First-principles data

At the DFT (r2SCAN) level, BaCu2Zn in Pmmn shows a nearest neighbours (Cu–Zn) of 2.48 Å and a nearest neighbours (Ba–Cu) of 3.12 Å. According to DFT (r2SCAN), W6Mo2Cr in Fmmm, no. 69 has a volume of 15 Å³ per atom. At the hybrid DFT (HSE06) level, monoclinic strontium aluminate shows a calculated band gap of 6.0 eV. When SrAl2O4 (P21) is measured, the band gap is 6.5 eV. According to DFT (r2SCAN), Rh3AuGa2 in P4/mmm, no. 123 has a mean Bader basin volume (Rh) of 15.7 Å³, a mean Bader basin volume (Au) of 17.7 Å³ and a mean Bader basin volume (Ga) of 10.4 Å³.